Formula & Symmetry & Case & Theory & Remark & Result & expt. \\
\hline
HfHgB & P-3m1 & - & r2SCAN & - & mass per unit volume 13.80 g cm⁻³; cohesive energy per atom 4.92 eV/atom; electronic DOS g(E$_{F}$) 0.187 per eV per atom & - \\
CrB-type ThRu & - & - & r2SCAN & - & mass per unit volume 12.39 g cm⁻³; energy relative to competing phases -113 meV atom⁻¹; cohesive energy per atom 6.66 eV/atom; electronic DOS g(E$_{F}$) 0.60 per eV per atom & - \\
Pd2AlBi & P4/nmm & (001) surface & r2SCAN & - & surface formation energy 0.3 J/m^2 & - \\
W$_{6}$TeBr$_{3}$Cl$_{7}$ & R32 & - & HSE06 & - & calculated bandgap 3.2 eV & - \\
Ni$_{2}$GaSi$_{3}$ & R3m & - & r2SCAN & - & average volume per atom 13 Å^3/atom & - \\
Mn3AlC & Cmcm & - & r2SCAN & - & mass per unit volume 5.76 g cm⁻³; energy relative to competing phases -9 meV atom⁻¹; cohesive energy per atom 4.36 eV/atom; electronic DOS g(E$_{F}$) 0.46 per eV per atom & - \\
InF & Cmcm & - & HSE06 & - & calculated bandgap 1.2 eV & - \\
TaNb4S4 & R3m & - & r2SCAN & - & average volume per atom 16 Å^3/atom & - \\
BaYAuTe$_{3}$ (010) & Cmcm & - & r2SCAN+rVV10 & - & surface formation energy 0.6 J/m^2 & - \\
Cs2Pd4In3Ge2 & P-3m1 & no spin & r2SCAN+rVV10 & - & average volume per atom 27 Å^3/atom & - \\
Sc$_{18}$Hf$_{4}$Zn$_{41}$ & P1 & - & r2SCAN & - & G-modulus 58 GPa; Young's modulus 143 GPa & - \\
PbSiC$_{2}$ (11-20) & P3m1 & - & PBEsol & - & surface formation energy 1.1 J/m^2 & - \\
KHf$_{3}$N$_{4}$ & R-3m & - & r2SCAN+rVV10 & - & bulk modulus 169 GPa & - \\
LiAl$_{2}$O$_{2}$N & Cmc2$_{1}$ & - & G0W0 with the Bethe-Salpeter equation (from r2SCAN) & - & calculated optical bandgap at the G0W0/BSE level 6.36 eV; lowest G₀W₀-BSE excitation energy at Q = 0 6.36 eV; calculated excitonic binding energy entering the optical bandgap 0.31 eV & - \\
RuSi & Cmcm & - & r2SCAN & - & formation energy per atom -0.5 eV/atom & RuSi (phase not stated): formation enthalpy = -67 kJ/mol (298 K) \\
TbNi2Ge2 & I4/mmm & - & r2SCAN & 4f levels left out & calculated bandgap 0.0 eV & - \\
TiNbTe$_{4}$ & C2/m & - & r2SCAN+D4 & - & average volume per atom 28 Å^3/atom & - \\
Hf$_{2}$Tl$_{3}$BBi$_{2}$ & P-3m1 & - & r2SCAN+rVV10 & - & mass per unit volume 11.38 g cm⁻³; cohesive energy per atom 4.26 eV/atom; electronic DOS g(E$_{F}$) 0.448 per eV per atom & - \\
Na3AgGeNb2TeO12 & C2 & - & r2SCAN & - & formation energy per atom -2.0 eV/atom & - \\
TiO$_{2}$ & I4/m & - & r2SCAN & - & bulk modulus 147 GPa & TiO2 (phase not stated): bulk modulus = 208 GPa \\
Sc3Ti3C5 & Cm & - & r2SCAN & - & G-modulus 127 GPa; Young's modulus 299 GPa & - \\
MoTe & P6$_{3}$/m & - & r2SCAN & - & net magnetization 0.0 μ_B/atom & - \\
SrZnPF & P4/nmm & - & r2SCAN & - & net magnetization 0.0 μ_B/atom & - \\
LiMg$_{2}$CdAlS$_{5}$ (310) & Cc & - & r2SCAN+rVV10 & may be polar & surface formation energy 0.7 J/m^2 & - \\
Na$_{2}$In$_{3}$Sn$_{2}$B$_{4}$N$_{4}$ & P-6m2 & - & PBEsol & - & formation energy per atom -0.7 eV/atom & - \\
YZrRe$_{2}$Os$_{2}$ (0001) & P3m1 & - & r2SCAN & - & surface formation energy 2.2 J/m^2 & - \\
MgTa$_{2}$O$_{6}$ & P321 & compare: structure & LDA & - & volume in the local-density approximation 11.12 Å^3/atom; LDA formation energy -3.169 eV/atom & MgTa2O6 (P42/mnm): volume = 11.38 Å³/atom (diffraction) \\
BeSiAs$_{2}$ & Pna2$_{1}$ & - & HSE06 & - & average volume per atom 19 Å^3/atom & - \\
MgPd$_{4}$ & I4/m & - & r2SCAN & - & formation energy per atom -0.4 eV/atom & - \\
LaCu$_{16}$Ga$_{8}$Al$_{7}$Te$_{32}$ & P-4 & - & HSEsol & - & formation energy per atom -0.5 eV/atom & - \\
TaMo5HTe6I2 & P31 & (11-20) surface, slab: large & RPBE & - & carbon adsorption energy calculated with the RPBE functional 3.21 eV; oxygen adsorption energy calculated with the RPBE functional 0.03 eV; carbon adsorption energy minus oxygen adsorption energy calculated with the RPBE functional 3.18 eV & - \\
Cu3Sn4I & P-3m1 & - & r2SCAN+rVV10 & - & formation energy per atom 0.1 eV/atom & - \\